{"formula": "rock-salt ScC", "xc": "PBE", "bulk modulus [GPa]": 153}
{"formula": "RuPtGeSi", "sg": "P21", "case": "neutral Ru vacancy, 32-atom cell, from the pure elements", "xc": "PET-MAD-S 1.6 (machine-learned potential)", "defect formation energy [eV]": 1.23}
{"formula": "triclinic Li4Si3GeO10", "sg": "No. 1", "xc": "WC", "remark": "doubtful: it includes the strain energy of another functional's geometry", "energy of formation [eV per atom]": -2.38}
{"formula": "FeB-type TiSi(010) slab", "case": "film thickness 5.5 Å", "xc": "LDA", "remark": "doubtful: it includes the strain energy of another functional's geometry", "surface energy [J/m²]": 2.26}
{"formula": "1T-TaSe2", "sg": "P-3m1", "case": "sheet, 4 layers", "xc": "PBE+D3(BJ)", "density of states within about 0.2 eV of the Fermi level [states/eV per atom]": 0.504}
{"formula": "B2 NiAl(110) slab", "case": "film thickness 8.1 Å", "xc": "PBEsol", "work function [eV]": 4.85, "lab value": "work function = 4.8 eV (single crystal, (110) face)"}
{"formula": "cubic MnGa4", "sg": "No. 229", "xc": "SCAN", "density of states within about 0.4 eV of the Fermi level [states/eV per atom]": 0.255, "largest spin moment on one atom [μB]": 1.836, "lab value": "ordered moment = 0.8 μB (for Mn, at 1.5 K, by neutron powder diffraction, on a polycrystal)"}
{"formula": "wurtzite InP(10-10) slab", "case": "film thickness 10.9 Å", "xc": "HSE06@PBE", "calculated smallest direct gap [eV]": 1.543, "lab value": "InP (P63mc): band gap = 1.42 eV (nanostructure, 300 K, photoluminescence)"}